CrNbCSi [R3m], pressure: 1.5 GPa by DFT-PBEsol -> volume 12.1 Å³/atom
BaMgTe₂O₇ [Ama2], ε_[100] = +3%, uniaxial by DFT-PBE (remark: doubtful) -> hole mass (harmonic mean over directions) 2.157 m_e
SrTaNO2 [C2/m] by DFT-PBEsol -> elastic Debye temperature 522.9 K
In₃P₂As [P3m1] by DFT-PBEsol -> volume 26.1 Å³/atom
CsNaSe [F-43m] by SCAN -> formation energy -1.06 eV/atom
CdSiCS [P3m1] by DFT-PBE -> hole mass (harmonic mean over directions) 0.413 m_e
Cd8SSe4Te3 [P3m1], +0.5% biaxial strain in the (0001) plane by Stillinger-Weber (force field) -> energy relative to the unstrained cell 0.444 meV/atom, mean in-plane stress, positive in tension 0.481 GPa
Al₃Te₄ [Fd3̄m] by MACE-MPA-0 (machine-learned potential) -> lowest optical phonon at the zone centre (negative if imaginary) 48.34 cm⁻¹
marcasite-type RuSb2 [Pnnm], -1.5% biaxial strain in the (100) plane by DFT-PBEsol -> lattice constant a 6.021 Å, lattice constant b 6.560 Å, lattice constant c 3.128 Å, density 9.262 g/cm³, mean distance to the nearest neighbour 2.595 Å, shortest distance from Ru to its first shell of neighbours 2.595 Å; vs measured: RuSb2 (Pnnm): a = 5.951, b = 6.674, c = 3.179 Å (diffraction, on the paper's own axes); unstrained RuSb2 (loellingite, Pnnm): density = 9.18 g/cm³ (298 K)
ZrSi₃C₂Ge₂ [Cmm2] by rev-vdW-DF2 (remark: doubtful: it includes the strain energy of another functional's geometry) -> formation energy 0.15 eV/atom
Ba2NiZn2F10 [C2/m] by PBE+U -> largest spin moment on one atom 1.830 μB
AlGaN₂ [Pmma] by DFT (LDA) (remark: doubtful: it includes the strain energy of another functional's geometry) -> formation energy -0.73 eV/atom
IrCoAl₂ [P4/mmm], ε_[001] = +3.6%, uniaxial by DFT-PBE -> density of states within about 0.2 eV of the Fermi level 0.325 states/eV per atom, mean Fermi velocity 4.399 10⁵ m/s, spin polarisation near the Fermi level 45.69 %, largest spin moment on one atom 0.380 μB
O3-sodium cobalt oxide by MACE-MPA-0+D3(BJ) (machine-learned potential) -> volume 9.6 Å³/atom
Pb₂SSe [P4/nmm] by DFT-r2SCAN -> mean electron effective mass 0.16 m_e
LaGd3O6 [Pm] by DFT-PBE -> net magnetic moment 2.10 μB/atom